DFT results

Q: What does HSE give for Si3Sn [P-4m2, no. 115] (uniaxial strain ∥ [100]: -1.5%)?
A: The theoretical band gap is 0.6 eV.

Q: What does rVV10 give for Fe3PPd [Pm-3m, no. 221]?
A: The formation energy is 0.3 eV/atom.

Q: What does GGA-PBEsol give for FeGaMnPd [F-43m, no. 216] (remark: without LO-TO splitting)?
A: The highest zone-center phonon frequency is 240 cm-1.

Q: What does HSE give for Cl5CrK2O [Cm, no. 8]?
A: The mean distance from the K site to its 4 nearest neighbours is 3.146 Å.

Task: estimate the r²SCAN result for BaCaMo4O8 [Amm2, no. 38] (uniaxial strain ∥ [001]: +2.4%).
Answer: longest distance from Ca to its first shell of neighbours 2.598 Å

Q: What does OFR2 give for CMgNiRh2 [P4/mmm, no. 123]?
A: The volume is 12 Å³/atom.

Q: What does N12 give for AgI2K2ORb [I4mm, no. 107]?
A: The theoretical smallest direct gap is 1.956 eV.

Task: estimate the r²SCAN result for geikielite (magnesium titanium trioxide) [R-3, no. 148] (uniaxial strain ∥ [0001]: -1.5%) (remark: without LO-TO splitting).
Answer: highest zone-center phonon frequency 718 cm-1
When unstrained MgTiO3 (R-3) is measured, the highest zone-centre phonon is 714 cm⁻¹ (powder, 293 K, Raman spectroscopy).

Task: estimate the HSE result for P4Pb3 [P-43m, no. 215].
Answer: theoretical band gap 0.5 eV

Task: estimate the mBEEF result for AsBi3Y4 [Cmmm, no. 65].
Answer: volume 30 Å³/atom

Q: What does GGA-PBEsol give for Al6CoLa [P4/mmm, no. 123]?
A: The formation energy is -0.4 eV/atom.

Q: What does HSE give for LuNbO4 [Cmc21]?
A: The volume is 13 Å³/atom.

Q: What does r2SCAN-L give for Hf3C2N [P-3m1] (remark: doubtful: it includes the strain energy of another functional's geometry)?
A: The formation energy is -1.4 eV/atom.

Task: estimate the B3LYP result for wurtzite aluminium nitride [P6_3mc, no. 186] (+1.12% [0001]/[11-20] shear strain).
Answer: theoretical smallest direct gap 6.214 eV
Experimentally, unstrained AlN (2H, P63mc) has a band gap of 6.2 eV (direct).

Task: estimate the HSE result for Ba2RuAlO6 [Fm-3m] (+3% shear strain between [110] and [001]) (remark: not the ground state).
Answer: net magnetic moment 0.3 μB/atom

Q: What does GGA-PBEsol give for MoRu3 [I4/mmm, no. 139]?
A: The phonon-limited resistivity at 300 K is 13 μΩ cm.